Computed values

| Compound | Symmetry | System | Functional | Remark | Result | experiment |
|---|---|---|---|---|---|---|
| In2NAs | P3m1 | (11-20) surface, 3.9 Å film | PBE+D3(BJ) | doubtful: it includes the strain energy of another functional's geometry | surface energy γ 0.5 J m⁻² | - |
| GaAlO3 | Pmn21 | (100) surface, 9.2 Å film | MACE-MPA-0 (machine-learned potential) | doubtful: the cells may differ in a second way, such as a distortion that only some of them made, so their differences needn't come from the stated change | surface energy γ 0.9 J m⁻² | - |
| AlTaO4 | C2/m | (110) surface, 7.2 Å film | PBE | - | VBM depth below vacuum 7.2 eV | - |
| antifluorite lithium oxide(111) surface | - | t_film = 10.5 Å | MS2 | - | calculated energy band gap 3.1 eV | bulk Li2O (Fm-3m): band gap 8.0 eV |
| Cs2AgAuO2 | Fmmm | - | PBEsol | - | modulus of rigidity (Hill average) 9.45 GPa; Hill Young's modulus EH 25.22 GPa; maximum phonon frequency at Γ (simulation cell) 537.9 1/cm; CsAuO–CsAgO mixing energy (I4/mmm endmembers as reference) -7.149 meV atom⁻¹; Voigt-Reuss-Hill Poisson ratio ν_VRH 0.335; speed of sound (longitudinal, polycrystalline) 2.443 km s⁻¹ | - |
| cubic gallium arsenide(110) surface | - | t_film = 8.2 Å | HSE06@PBE | - | calculated energy band gap 1.7 eV | bulk GaAs (zincblende, F-43m): band gap 1.42 eV (300 K, spectroscopic ellipsometry) |
| tellurium-I | - | I substitutional, on 1 of 27 sublattice sites | LDA | doubtful: it includes the strain energy of another functional's geometry | ΔE_sub -0.2 eV | - |
| Si2GeO6 | C222 | - | PBE | doubtful: the cell and its end members may not have kept one structure | SiO2–GeO2 mixing energy (P6422 endmembers as reference) 4.028 meV atom⁻¹ | - |
| Fe2RhCo | P4/mmm | - | PBEsol | - | ΔHf 0.0 eV/atom | - |
| AlNbN2(11-20) surface | R-3m | t_film = 4.3 Å | PBEsol | - | surface energy γ 3.0 J m⁻² | - |
| BiSbBr6 | R3 | two-dimensional structure, number of layers: 2 | PBE+D3(BJ) | - | calculated energy band gap 2.5 eV | - |
| Sr2SnS4 | Ama2 | neutral Sr vacancy (8-fold site), 28-atom cell, from the pure elements | r²SCAN | - | energy of formation 7.9 eV | - |
| TiSn2S4Se2 | Cm | - | SevenNet-0+D3(BJ) (machine-learned potential) | - | ΔHf -0.8 eV/atom | - |
| corundum-type In2O3 | R-3c | (10-11) surface, 6.9 Å film | SevenNet-0 (machine-learned potential) | - | surface energy γ 0.7 J m⁻² | - |
| β-Ge3N4 | P63/m | (0001) surface, 6.2 Å film | PBE | - | surface energy γ 1.9 J m⁻² | - |
| HfZrSiGeO8 | I-4m2 | - | LDA | doubtful | electron effective mass 1.85 m_e | - |